First-principles data

MACE-MPA-0 (machine-learned potential) predicts that the Va_{Pb}^{×} defect (site 1 of 4) in Pb7SnS8 (space group P4/mmm, No. 123) (32-atom host supercell, chemical potentials taken from the elemental phases) has a ΔE_f of 1.65 eV.

LDA+U predicts that a film, in (100) orientation, of LaRhPdP2 (ca. 8 Å thick, in the ordered crystal's own setting, outermost La sites occupied by Y) has an E_vac − E_F of 4.64 eV.

LDA+SOC gives Hf2Cu2GeSiSb2 (space group P-4m2, No. 115) a density of electronic states g(E) within roughly 0.4 eV on either side of the Fermi level of 0.255 states/eV per atom.

PBEsol predicts that the (010) facet of Sn2STe (space group Pmc21, No. 26) (4.6-Å-thick slab) has an ionisation energy of 5.24 eV.

r²SCAN gives the (110) facet of Ba2LaRhO6 (space group Fm-3m, No. 225) (12.0-Å-thick slab) an E_vac − E_F of 3.87 eV.

r²SCAN gives the (110) facet of AmP (space group Fm-3m, No. 225) (6.0-Å-thick slab) an E_vac − E_F of 3.43 eV.

r²SCAN+D3(BJ) gives In5Al3As8 (space group P222, No. 16) a computed largest E_g near the Fermi energy of 1.017 eV and a computed HOMO-LUMO energy gap ΔE_HL of 1.017 eV.

DSH predicts that N substituting for O (3-fold site) in MgMoO4 (space group Cmcm) (1 in 24) has a computed largest E_g near the Fermi energy of 4.551 eV, a computed HOMO-LUMO energy gap ΔE_HL of 4.551 eV, a total spin moment per cell of 1 μ_B and a highest spin magnetic moment among all atomic sites of 0.684 μ_B. As measured, MgMoO4 (C2/m) has an optical gap of 4.97 eV (the energy at which the edge's Urbach tails converge, from 100 to 500 K, by optical absorption, on a single crystal).

PBEsol predicts that the Pt_{Pd} defect in LaPdGa (space group P-6m2, No. 187) (5.56% Pt substitution) has a density of electronic states g(E) within roughly 0.4 eV on either side of the Fermi level of 0.779 states/eV per atom.

PET-OMat-S (machine-learned potential) gives the Va_{Ga}^{×} defect (site 3 of 4) in Ga3AsSb2 (space group Pmm2, No. 25) (24-atom host supercell, chemical potentials taken from the elemental phases) a ΔE_f of 2.34 eV.

PBEsol gives the Tl_{Ga} defect in ScZn2Ga2 (space group I4/mmm, No. 139) (1 in every 10 substituted) a substitution energy of 1.25 eV.

HSE06 predicts that the Hf_{Ni} defect in spinel Ni2GeO4 (1 in every 8 substituted) (remark: doubtful: the moment doesn't fit the electron count, so bands are partly filled on this k-mesh) has a computed largest E_g near the Fermi energy of 1.706 eV, a computed HOMO-LUMO energy gap ΔE_HL of 0.000 eV, a total spin moment per cell of 12.5 μ_B and a highest spin magnetic moment among all atomic sites of 1.726 μ_B.